Formula, Symmetry, System, Theory, Remark, Result, experiment
Nb2WSi6, C222, on the lattice of V2WSi6, r2SCAN+SOC, -, computed band gap 0.00 eV, -
Ti8Fe3Ni, P422, on the lattice of Zr8Fe3Ni, r2SCAN, without LO-TO splitting, top optical phonon 249 cm⁻¹, -
PdCuIn2, Fm-3m, -, r2SCAN, -, lowest optical phonon at the zone centre (negative if imaginary) 84.78 cm⁻¹, -
Tl2ZnSiTe4, I-42m, -, HSE06, -, computed band gap 1.00 eV, -
La3GeS2, Immm, -, r2SCAN+SOC, -, volume 27.5 Å³ per atom, -
Rb4MgP2, R-3m, -, LDA, -, lowest optical phonon at the zone centre (negative if imaginary) 36.55 cm⁻¹, -
boron nitride (BN), F-43m, +2.25% shear strain between [110] and [001], PBEsol, -, lowest optical phonon at the zone centre (negative if imaginary) 1016 cm⁻¹, -
Lu4SnC2P, P-6m2, -, PBEsol, -, density 9.708 g/cm³; mean distance to the nearest neighbour 2.546 Å; lattice constant a 3.498 Å; lattice constant c 14.10 Å; mean distance from the P site to its 12 nearest neighbours 3.128 Å, -
Cd2HgZnSe4, Cm, -1.6% biaxial strain in the (001) plane, LDA, doubtful: the gap is so narrow that the bands may be crossed or inverted, computed band gap 0.04 eV, -
magnesium oxide (MgO), -, +1.5% shear strain between [001] and [110], PBEsol, without LO-TO splitting, top optical phonon 388 cm⁻¹, "unstrained MgO (rocksalt, Fm-3m): highest zone-centre phonon 401 cm⁻¹ (powder, IR absorption)"
BaAgInGa2, Imm2, -, r2SCAN, -, volume 24.6 Å³ per atom, -
HfTi4S10, C2/m, -, HSE06, -, computed band gap 0.82 eV, -
RaSrPd2O6, P3m1, -, r2SCAN, -, density 6.863 g/cm³; mean distance to the nearest neighbour 2.142 Å; lattice constant a 5.713 Å; lattice constant c 5.328 Å; mean distance from Ra to its 9 nearest neighbours 2.877 Å; mean distance from Sr to its 9 nearest neighbours 2.834 Å, -
Tl2PbGeBr6, R3, -, HSE06, -, computed smallest direct gap 2.858 eV, -
La2PdCuGe2, P-6m2, at 6 GPa, MACE-MPA-0 (machine-learned potential), -, volume 21.3 Å³ per atom, -
Zn6SSe2Te3, Pm, -, PBEsol+D3(BJ), doubtful: it includes the strain energy of another functional's geometry, energy of formation -0.47 eV per atom, -
BiIn2SbTe6, Cm, +4.5% shear strain between [100] and [010], r2SCAN+D3(BJ), without LO-TO splitting, top optical phonon 169 cm⁻¹, -
MgCdS2, Pmmn, -, r2SCAN, -, lattice constant a 3.771 Å; lattice constant b 5.330 Å; lattice constant c 7.571 Å; density 4.383 g/cm³; mean distance to the nearest neighbour 2.622 Å, -
BaCF, C2/m, -, r2SCAN+D3(BJ)-ATM, -, volume 21.3 Å³ per atom, -
CoAlGe, P4/nmm, -, PBEsol, -, net moment 0.13 μB per atom, -
Zr2SnS3Se3, P3m1, -, r2SCAN+D3(BJ), -, volume 24.1 Å³ per atom, -
CaYSn2, P4/mmm, -, PBEsol, -, energy of formation -0.68 eV per atom, -
Mg2YSbO6, R-3, -, PBEsol, -, lowest optical phonon at the zone centre (negative if imaginary) 163.6 cm⁻¹; mean electronic relative permittivity 3.634; long-wavelength refractive index (mean over directions) 1.906; birefringence (extraordinary less ordinary index) 0.004, -
BaSrAgBi, F-43m, +3% biaxial strain in the (111) plane, SCAN, -, computed smallest direct gap 0.499 eV, -